First-principles data

Fe3Zr2Si (#194) by PBEsol => electron phonon coupling lambda (carriers by spin, minority) 0.29, transport electron phonon coupling (carriers by spin, minority) 0.29
Al2Ca3Si2 (#71) by r2SCAN => electron phonon coupling lambda 0.25, three lowest branches share of lambda 25 %, superconducting temperature 0.00 K, superconducting temperature anisotropic 0.00 K, Sommerfeld coefficient with phonon enhancement 4.9 mJ/(K² mol of formula units), states of both spins at Fermi level 0.24 per eV per atom
Zn2NiSc3 (#123) by r2SCAN => electron phonon coupling lambda 0.47, three lowest branches share of lambda 47 %, superconducting temperature 0.65 K, superconducting temperature anisotropic 0.74 K, superconducting temperature by McMillan's formula 0.78 K, superconducting temperature by Allen and Dynes formula 0.80 K
BaCuSn2 (Cmcm) by PBEsol+SOC => electron phonon coupling lambda 0.48, three lowest branches share of lambda 41 %, superconducting temperature 0.48 K, superconducting temperature anisotropic 0.60 K, superconducting temperature by McMillan's formula 0.56 K, superconducting temperature by Allen and Dynes formula 0.57 K
Ru2Si (Pnma) by r2SCAN => electron phonon coupling lambda 0.45, three lowest branches share of lambda 19 %, superconducting temperature 0.83 K, superconducting temperature anisotropic 0.86 K, superconducting temperature by McMillan's formula 0.95 K, superconducting temperature by Allen and Dynes formula 0.97 K
CeCo4B4-type Rh4YB4 by r2SCAN => electron phonon coupling lambda 1.04, three lowest branches share of lambda 18 %, superconducting temperature 13 K, superconducting temperature anisotropic 14 K, superconducting temperature by McMillan's formula 14 K, superconducting temperature by Allen and Dynes formula 15 K [observed: electron–phonon coupling constant 0.69 (by McMillan's formula, from Tc and Debye temperature), superconducting temperature 11.34 K]
AgSr (#62) by r2SCAN => electron phonon coupling lambda 0.20, three lowest branches share of lambda 14 %, superconducting temperature 0.00 K, superconducting temperature anisotropic 0.00 K, Sommerfeld coefficient with phonon enhancement 3.1 mJ/(K² mol of formula units), states of both spins at Fermi level 0.54 per eV per atom
C15 Cr2Nb by r2SCAN => electron phonon coupling lambda 0.95, three lowest branches share of lambda 33 %, superconducting temperature 13 K, superconducting temperature anisotropic 13 K, superconducting temperature by McMillan's formula 13 K, superconducting temperature by Allen and Dynes formula 14 K
RuRh2Ga3 (P4/mmm) by r2SCAN => electron phonon coupling lambda 0.26, three lowest branches share of lambda 46 %, superconducting temperature 0.00 K, superconducting temperature anisotropic 1.6 K, Sommerfeld coefficient with phonon enhancement 4.6 mJ/(K² mol of formula units), states of both spins at Fermi level 0.26 per eV per atom
Cu7Si (#225) by r2SCAN => electron phonon coupling lambda 0.20, three lowest branches share of lambda 19 %, superconducting temperature 0.00 K, superconducting temperature anisotropic 0.00 K, Sommerfeld coefficient with phonon enhancement 4.9 mJ/(K² mol of formula units), states of both spins at Fermi level 0.21 per eV per atom
In3Lu5O (#140) by r2SCAN => electron phonon coupling lambda 0.11, three lowest branches share of lambda 8 %, superconducting temperature 0.00 K, superconducting temperature anisotropic 0.00 K, Sommerfeld coefficient with phonon enhancement 4.1 mJ/(K² mol of formula units), states of both spins at Fermi level 0.17 per eV per atom
InZn2Rh4Hf (#123) by PBEsol+SOC => electron phonon coupling lambda 0.09, three lowest branches share of lambda 29 %, superconducting temperature 0.00 K, superconducting temperature anisotropic 0.00 K, Sommerfeld coefficient with phonon enhancement 3.8 mJ/(K² mol of formula units), states of both spins at Fermi level 0.18 per eV per atom
Mn5Ge3 (#193) by PBEsol => electron phonon coupling lambda (carriers by spin, minority) 1.47, transport electron phonon coupling (carriers by spin, minority) 1.25
SnDy3C (#221) by r2SCAN => electron phonon coupling lambda 0.29, three lowest branches share of lambda 26 %, superconducting temperature without 4f moments 0.00 K, superconducting temperature anisotropic without 4f moments 0.00 K, Sommerfeld coefficient with phonon enhancement 6.1 mJ/(K² mol of formula units), states of both spins at Fermi level 0.40 per eV per atom
Bi3CuZr5 (#193) by r2SCAN => electron phonon coupling lambda 0.32, three lowest branches share of lambda 14 %, superconducting temperature 0.00 K, superconducting temperature anisotropic 0.00 K, Sommerfeld coefficient with phonon enhancement 13 mJ/(K² mol of formula units), states of both spins at Fermi level 0.46 per eV per atom
IrZr3Sc3Te2 (#189) by PBEsol+SOC => electron phonon coupling lambda 0.48, three lowest branches share of lambda 42 %, superconducting temperature 0.61 K, superconducting temperature anisotropic 0.70 K, superconducting temperature by McMillan's formula 0.78 K, superconducting temperature by Allen and Dynes formula 0.80 K
Zn17Nd2 (#166) by r2SCAN => electron phonon coupling lambda 0.27, three lowest branches share of lambda 10 %, superconducting temperature without 4f moments 0.00 K, superconducting temperature anisotropic without 4f moments 0.00 K, Sommerfeld coefficient with phonon enhancement 11 mJ/(K² mol of formula units), states of both spins at Fermi level 0.20 per eV per atom
MnFe3B4 (Pmm2) by PBEsol => electron phonon coupling lambda (carriers by spin, minority) 0.83, transport electron phonon coupling (carriers by spin, minority) 0.96
NiAs-type rhodium monotelluride by PBEsol+SOC => electron phonon coupling lambda 0.65, three lowest branches share of lambda 49 %, superconducting temperature 2.5 K, superconducting temperature anisotropic 2.9 K, superconducting temperature by McMillan's formula 2.8 K, superconducting temperature by Allen and Dynes formula 2.8 K
hexagonal manganese antimonide by PBEsol => electron phonon coupling lambda (carriers by spin, minority) 0.36, transport electron phonon coupling (carriers by spin, minority) 0.36
NiHf6Sb2 (#189) by PBEsol+SOC => electron phonon coupling lambda 0.33, three lowest branches share of lambda 27 %, superconducting temperature 0.00 K, superconducting temperature anisotropic 0.00 K, Sommerfeld coefficient with phonon enhancement 17 mJ/(K² mol of formula units), states of both spins at Fermi level 0.60 per eV per atom
antiperovskite SnSc3C by r2SCAN => electron phonon coupling lambda 0.19, three lowest branches share of lambda 5 %, superconducting temperature 0.00 K, superconducting temperature anisotropic 0.00 K, Sommerfeld coefficient with phonon enhancement 7.3 mJ/(K² mol of formula units), states of both spins at Fermi level 0.52 per eV per atom
Al8Cu4Tb (#139) by r2SCAN => electron phonon coupling lambda 0.25, three lowest branches share of lambda 20 %, superconducting temperature without 4f moments 0.00 K, superconducting temperature anisotropic without 4f moments 0.00 K, Sommerfeld coefficient with phonon enhancement 9.3 mJ/(K² mol of formula units), states of both spins at Fermi level 0.24 per eV per atom
TbPdSn (Pnma) by r2SCAN => electron phonon coupling lambda 0.47, three lowest branches share of lambda 18 %, superconducting temperature without 4f moments 0.50 K, superconducting temperature anisotropic without 4f moments 0.54 K, superconducting temperature by McMillan's formula without 4f moments 0.56 K, superconducting temperature by Allen and Dynes formula without 4f moments 0.57 K
D019 InTi3 by r2SCAN => electron phonon coupling lambda 0.31, three lowest branches share of lambda 19 %, superconducting temperature 0.00 K, superconducting temperature anisotropic 0.00 K, Sommerfeld coefficient with phonon enhancement 8.0 mJ/(K² mol of formula units), states of both spins at Fermi level 0.64 per eV per atom
IrZr2 (#140) by PBEsol+SOC => electron phonon coupling lambda 1.64, three lowest branches share of lambda 45 %, superconducting temperature 14 K, superconducting temperature anisotropic 15 K, superconducting temperature by McMillan's formula 13 K, superconducting temperature by Allen and Dynes formula 15 K [observed: electron–phonon coupling constant 0.83 (tetragonal CuAl2 type, by McMillan's formula, specific heat and Tc), superconducting temperature 7.5 K (CuAl2 type)]
YSi3 (#139) by r2SCAN => electron phonon coupling lambda 0.61, three lowest branches share of lambda 15 %, superconducting temperature 3.6 K, superconducting temperature anisotropic 3.7 K, superconducting temperature by McMillan's formula 4.0 K, superconducting temperature by Allen and Dynes formula 4.1 K
AlInNb4C2 (#187) by r2SCAN => electron phonon coupling lambda 0.41, three lowest branches share of lambda 12 %, superconducting temperature 0.54 K, superconducting temperature anisotropic 0.60 K, superconducting temperature by McMillan's formula 0.63 K, superconducting temperature by Allen and Dynes formula 0.64 K
HfGeS (#129) by r2SCAN => electron phonon coupling lambda 0.17, three lowest branches share of lambda 22 %, superconducting temperature 0.00 K, superconducting temperature anisotropic 0.00 K, Sommerfeld coefficient with phonon enhancement 1.1 mJ/(K² mol of formula units), states of both spins at Fermi level 0.13 per eV per atom
ZnPt5P (#123) by r2SCAN => electron phonon coupling lambda 0.32, three lowest branches share of lambda 34 %, superconducting temperature 0.00 K, superconducting temperature anisotropic 0.00 K, Sommerfeld coefficient with phonon enhancement 9.0 mJ/(K² mol of formula units), states of both spins at Fermi level 0.41 per eV per atom
Au2Nb3 (#139) by PBEsol+SOC => electron phonon coupling lambda 0.48, three lowest branches share of lambda 27 %, superconducting temperature 0.87 K, superconducting temperature anisotropic 1.0 K, superconducting temperature by McMillan's formula 1.0 K, superconducting temperature by Allen and Dynes formula 1.0 K
HfTa2 (P63/mmc) by r2SCAN => electron phonon coupling lambda 1.12, three lowest branches share of lambda 21 %, superconducting temperature 8.0 K, superconducting temperature anisotropic 8.5 K, superconducting temperature by McMillan's formula 7.9 K, superconducting temperature by Allen and Dynes formula 8.4 K